{"compound": "monoclinic Na4SiGeS5O", "space_group": "Cm", "method": "r2SCAN meta-GGA", "hole effective mass (harmonic mean over directions) [m0]": 1.301}
{"compound": "orthorhombic Ca3NAs (0 0 1)", "system": "13.3 Å film", "method": "PBE+D3(BJ)", "E_vac − E_CBM [eV]": 1.52}
{"compound": "rhombohedral CuZnSe2", "space_group": "R3m", "method": "DFT (PBEsol)", "unit-cell parameter a [Å]": 3.891, "lattice parameter c [Å]": 19.24}
{"compound": "stishovite (silicon(IV) oxide)", "space_group": "P42/mnm", "system": "(0 0 1) slab, 6.7 Å film", "method": "MACE-MPA-0 (machine-learned potential)", "surface energy γ [J/m^2]": 2.70, "experiment": "SiO2 (amorphous): mean surface energy = 0.26 J/m² (296 K, total surface energy, anhydrous, heat of solution)"}
{"compound": "tetragonal Fe6Co4NiPd", "space_group": "I4/mmm", "method": "LAK", "remark": "doubtful: it includes the strain energy of another functional's geometry", "formation energy from the elements [eV/atom]": -0.13}
{"compound": "monoclinic Ga2Al2GeO8", "space_group": "C2/m", "method": "DFT (PBEsol)", "minimum distance between any two atoms [Å]": 1.822}
{"compound": "rhombohedral sodium bismuth disulfide (11-20)", "space_group": "R-3m", "system": "4.0 Å film", "method": "WC", "E_vac − E_CBM [eV]": 2.58}
{"compound": "WMoS2Te2", "space_group": "P-6m2", "system": "neutral Te vacancy, 24-atom cell", "method": "PBE+D3(BJ)", "mean outward relaxation of the nearest neighbours around the defect [Å]": -0.092, "largest displacement magnitude among host-lattice atoms [Å]": 0.127}
{"compound": "trigonal GaAlAsSb", "space_group": "P3m1", "system": "Cd_Al defect, 1 in 9", "method": "SCAN", "remark": "doubtful: it includes the strain energy of another functional's geometry", "substitution energy [eV]": 0.98}
{"compound": "orthorhombic TaNb3O8", "space_group": "Cmmm", "method": "r2SCAN meta-GGA", "average volume per atom [Å³ per atom]": 11.8}
{"compound": "trigonal Si3SnC2", "space_group": "P321", "method": "DFT (PBEsol)", "B0 [GPa]": 137}
{"compound": "In9AlGa2Se12", "space_group": "P31m", "method": "vdW-DF2", "remark": "doubtful: it includes the strain energy of another functional's geometry", "mixing energy relative to In3GaSe4 and In3AlSe4 in the P3m1 structure [meV atom⁻¹]": -2.650}
{"compound": "trigonal AlIn5N6 (10-10)", "space_group": "P31m", "system": "15.8 Å film", "method": "HSE06@PBE", "ionisation energy [eV]": 6.00}
{"compound": "cubic Pt3Hg (1 1 1)", "space_group": "Pm-3m", "system": "6.9 Å film", "method": "optB88-vdW", "remark": "doubtful: it includes the strain energy of another functional's geometry", "surface energy γ [J/m^2]": 1.21}
{"compound": "rock-salt RbH", "space_group": "Fm-3m", "method": "SevenNet-0+D3(BJ) (machine-learned potential)", "average volume per atom [Å³ per atom]": 27.0, "experiment": "volume = 27.35 Å³/atom (298 K, diffraction)"}
{"compound": "rhombohedral AlIr", "space_group": "R-3m", "system": "V_Al⁰ defect, 32-atom cell, Al-rich", "method": "r2SCAN meta-GGA", "ΔEf [eV]": 2.14}
{"compound": "Si2CSn", "space_group": "Pmn21", "method": "DFT (PBE)", "formation energy from the elements [eV/atom]": 0.34}
{"compound": "α-ditantalum carbide", "system": "V_C⁰ defect, 27-atom cell", "method": "r2SCAN+rVV10", "density of states N(E) averaged over approximately EF ± 0.4 eV [states/eV per atom]": 0.356}
{"compound": "rhombohedral Cs2FCl", "space_group": "R-3m", "system": "under -1.2% of biaxial strain in the (0001) plane (on the ordered crystal's own axes)", "method": "HSE06@PBE", "calculated largest gap near EF [eV]": 6.539, "calculated electronic gap between occupied and empty levels [eV]": 6.539}
{"compound": "LiAg", "space_group": "R-3m", "method": "MACE-MPA-0 (machine-learned potential)", "average volume per atom [Å³ per atom]": 16.1, "experiment": "LiAg (Pm-3m): volume = 15.90 Å³/atom (diffraction)"}
{"compound": "rhombohedral Ga3AlO6", "space_group": "R3", "system": "Si_Ga defect (site 2 of 3), 1 in 12", "method": "DFT (PBEsol)", "substitution energy [eV]": 0.09}
{"compound": "NaCl-type lithium hydride (0 0 1)", "system": "22.1 Å film", "method": "RPBE", "E_vac − E_CBM [eV]": 1.51}
{"compound": "β-Si3N4", "space_group": "P63/m", "system": "(0001) surface, 7.3 Å film", "method": "r2SCAN+D4", "E_vac − E_CBM [eV]": 3.64, "experiment": "Si3N4 (amorphous): electron affinity = 2.1 eV"}
{"compound": "ZrTiSn2", "space_group": "Pmn21", "system": "(100) surface, 8.5 Å film", "method": "r2SCAN meta-GGA", "WF [eV]": 3.92}
{"compound": "orthorhombic TiCuAl4 (0 1 0)", "space_group": "Amm2", "system": "7.9 Å film", "method": "DFT (PBE)", "surface energy γ [J/m^2]": 1.48}
{"compound": "tetragonal FePt4Co2Ni", "space_group": "P-4m2", "method": "DFT (PBE)", "calculated energy gap [eV]": 0.00}
{"compound": "In2GaAlP4", "space_group": "P3m1", "system": "Ge substituting for Al, 1 in 4", "method": "DFT (PBE)", "remark": "doubtful: the moment doesn't fit the electron count, so bands are partly filled on this k-mesh", "total magnetic moment per cell [μB]": 0.666, "max. atomic spin moment ms [μB]": 0.085}
{"compound": "α-lithium aluminium oxide (11-20)", "space_group": "R-3m", "system": "8.4 Å film", "method": "PBE+D3", "E_vac − E_CBM [eV]": 2.26}
{"compound": "orthorhombic CuBiSCl2", "space_group": "Cmcm", "system": "Zr_Bi defect, 16.7% Zr", "method": "PBE+D3(BJ)", "remark": "doubtful: the moment doesn't fit the electron count, so bands are partly filled on this k-mesh", "total magnetic moment per cell [μB]": 0.833, "max. atomic spin moment ms [μB]": 0.488}
{"compound": "monoclinic Si3Ge3N8", "space_group": "C2", "method": "DFT (PBEsol)", "longitudinal acoustic velocity (polycrystalline average) [km s⁻¹]": 9.113, "polycrystalline shear wave velocity [km s⁻¹]": 5.089, "θD from elastic constants [K]": 772.2}
{"compound": "galena (PbS)", "space_group": "Fm-3m", "system": "neutral S-on-Pb antisite, 32-atom cell, S-rich", "method": "DFT (PBE)", "ΔEf [eV]": 1.82}
{"compound": "zincblende aluminum monophosphide (1 1 0)", "system": "9.7 Å film", "method": "HSE06 hybrid DFT", "calculated energy gap [eV]": 1.65, "experiment": "bulk AlP (zincblende, F-43m): band gap = 2.45 eV (298 K, indirect)"}